Calculated properties

Ti2GeN [R-3m, no. 166], neutral Ge vacancy, 28-atom host supercell by DFT-HSE06 → density of states within about 0.4 eV of the Fermi level 0.454 states/eV per atom
Au8CuGe2 [C2/m, no. 12] by DFT-PBEsol → density of states within about 0.4 eV of the Fermi level 0.306 states/eV per atom
LaScC [Pmmn, no. 59] by DFT-PBEsol → density of states within about 0.4 eV of the Fermi level 0.958 states/eV per atom
FeB [Cmcm] by DFT-r2SCAN → density of states within about 0.4 eV of the Fermi level 0.481 states/eV per atom, spin polarisation near the Fermi level -48.02 %, largest spin moment on one atom 2.038 μB [experimental value: FeB (Pnma): ordered moment 1.1 μB (for Fe, 4 K, magnetisation)]
Y3TiGa12 [P4/mmm], neutral Ga vacancy (site 3 of 5), 32-atom cell by HISS → density of states within about 0.4 eV of the Fermi level 0.328 states/eV per atom
Ir3Co [Pmmm, no. 47] by DFT-r2SCAN → density of states within about 0.4 eV of the Fermi level 0.957 states/eV per atom, spin polarisation near the Fermi level -10.17 %, largest spin moment on one atom 1.870 μB
CaMg14Zr [P4/mmm, no. 123], neutral Mg vacancy (site 1 of 5), 32-atom host supercell by DFT-r2SCAN → density of states within about 0.4 eV of the Fermi level 0.555 states/eV per atom
GdNi4In [F-43m, no. 216] by HISS → density of states within about 0.4 eV of the Fermi level 0.393 states/eV per atom, spin polarisation near the Fermi level -10.41 %, largest spin moment on one atom 6.974 μB